tetragonal cupric chromite (space group I4₁/amd, tetragonal) was studied in r2SCAN+U+rVV10, where its calculated Eg (direct) equals 0.69 eV. Within HSE06 hybrid DFT, SrCaSi (space group Pnma, orthorhombic) is found to have a calculated Eg (direct) of 0.86 eV. YGaTe₃ (space group Cmc2₁, orthorhombic) was studied in HSE06 hybrid DFT, where its calculated Eg (direct) equals 1.04 eV. Na₂Bi₄O₇ (space group C2/c, monoclinic) was studied in HSE06 hybrid DFT, where its calculated Eg (direct) equals 3.79 eV and its calculated band gap with SOC equals 3.79 eV. Within HSE06 hybrid DFT, RbCr₃O₈ (space group C2/m, monoclinic) is found to have a calculated Eg (direct) of 3.39 eV, a mass per unit volume of 3.16 g/cm3 and an E_compound − E_competing phases of 2 meV per atom. Rb2GeBr6 (space group Fm-3m) was studied in r2SCAN+rVV10, where its calculated Eg (direct) equals 0.88 eV. α-trilithium nitride was studied in r2SCAN meta-GGA, where its calculated Eg (direct) equals 1.69 eV. Experimentally, BiCuOS (P4/nmm) has a band gap of 1.1 eV (tetragonal ZrCuSiAs type, powder, 300 K, UV-Vis diffuse reflectance). Within HSE06 hybrid DFT, bismuth copper oxysulfide (space group P4/nmm, tetragonal) is found to have a calculated Eg (direct) of 1.55 eV. chromium(IV) oxide (space group Pnma, orthorhombic) was studied in HSE06 hybrid DFT, where its calculated Eg (direct) equals 0.80 eV. Within HSE06 hybrid DFT, GdAuTe₂ (space group P3m1, trigonal) is found to have a calculated Eg (direct) of 0.98 eV. CaCu₂Se₂ (space group P3̄m1, trigonal) was studied in HSE06 hybrid DFT, where its calculated Eg (direct) equals 1.87 eV. ordered Mg₀.₅Hg₀.₅SiAs₂ (space group I4̄, tetragonal) was studied in HSE06 hybrid DFT, where its calculated Eg (direct) equals 1.49 eV and its calculated band gap with SOC equals 1.42 eV. MgSn(BO₃)₂ (space group R3̄, rhombohedral) was studied in HSE06 hybrid DFT, where its calculated Eg (direct) equals 5.93 eV. In the lab, MgSiN2 (Pna21) shows a smallest direct gap of 6.35 eV (film, optical transmittance). chalcopyrite magnesium silicon nitride (space group I4̄2d, tetragonal) was studied in HSE06 hybrid DFT, where its calculated Eg (direct) equals 4.96 eV. RbCu₂S₃ (space group C2/m, monoclinic) was studied in HSE06 hybrid DFT, where its calculated Eg (direct) equals 1.73 eV and its calculated band gap with SOC equals 1.54 eV. Within r2SCAN+U, tetratitanium heptaoxide (space group P1, triclinic) is found to have a calculated Eg (direct) of 0.73 eV.